First-principles data

Task: estimate the DFT-LDA result for CsCl-type CoAl.
Answer: spin magnetic moment of Co 0.00 μ_B

Q: What does MS2 give for triclinic CuWO4?
A: The isotropic shear modulus is 53.9 GPa, the effective isotropic Young modulus Y is 139 GPa, the isotropic Poisson ratio ν is 0.286, the elastic modulus C11 is 180 GPa, the elastic modulus C12 is 106 GPa and the elastic modulus C13 is 102 GPa.

Q: What does DFT-LDA give for orthorhombic Cs2ZnSn3Se8 in P212121?
A: The unit cell dimension a is 7.658 Å, the b-axis length is 12.110 Å and the c is 18.044 Å.
Experiment gives Cs2ZnSn3Se8 (P212121) a = 7.815, b = 12.653, c = 18.375 Å (293 K, diffraction, on the paper's own axes).

Q: What does revTPSS give for α-NaVO3?
A: The atomic volume is 14 Å³/atom.
In the lab, NaVO3 (Cc) shows a volume of 13.74 Å³/atom (diffraction).

Task: estimate the vdW-DF-cx result for inverse spinel NiFe2O4 in Imma (remark: the same as without the splitting, since it is a metal in vdW-DF-cx).
Answer: frequency of the highest optical mode at Γ with LO–TO splitting 615 1/cm

Task: estimate the HSE06 hybrid DFT result for orthorhombic SbSeI in Pnma.
Answer: theoretical energy band gap 2.1 eV
In the lab, SbSeI (Pnma) shows a band gap of 1.66 eV (indirect).

Q: What does optB86b-vdW give for rock-salt KH?
A: The atomic volume is 22 Å³/atom.
As measured, it has a volume of 23.15 Å³/atom (diffraction).

Q: What does r2SCAN0 give for inverse spinel CoGa2O4 in Imma (remark: in its own antiferromagnetic order)?
A: The magnetic moment per atom is 0.0 μ_B/atom.

Task: estimate the optB86b-vdW result for orthorhombic Cs2CdGe3Se8 in P212121.
Answer: unit cell dimension a 7.714 Å, b-axis length 12.491 Å and c 17.948 Å
In the lab, Cs2CdGe3Se8 (P212121) shows a = 7.705, b = 12.682, c = 17.821 Å (293 K, diffraction, on the paper's own axes).

Task: estimate the vdW-DF2 result for rock-salt CaS in Fm-3m.
Answer: atomic volume 24 Å³/atom
As measured, it has a volume of 23.03 Å³/atom (diffraction).

Q: What does GGA-PBEsol give for 312 MAX phase Ti3GeC2?
A: The unit cell dimension a is 3.064 Å and the c is 17.706 Å.
Measurements on it find a = 3.07, c = 17.76 Å.

Task: estimate the r2SCAN0 result for KCN in Pmmn.
Answer: unit cell dimension a 4.200 Å, b-axis length 6.082 Å and c 5.276 Å
As measured, it has a = 4.187 Å (45 K, time-of-flight neutron powder diffraction, on the paper's own axes).

Q: What does PBE+D3 give for C15 ZrMo2 in Fd-3m?
A: The magnetic moment per atom is 0.0 μ_B/atom.

Task: estimate the revPBE result for hexagonal Co2Al5 in P63/mmc.
Answer: speed of sound for longitudinal waves 7.37 km/s, transverse elastic wave velocity 4.38 km/s and characteristic Debye temperature Θ 597 K
As measured, it has a Debye temperature of 601 K (single crystal, calorimetric, relaxation calorimetry).

Task: estimate the PBE+D3 result for monoclinic CaCuP2O7 in P21/c.
Answer: spin magnetic moment of Cu 0.64 μ_B

Q: What does revTPSS give for HfAg in P4/nmm?
A: The E_form is -0.1 eV/atom.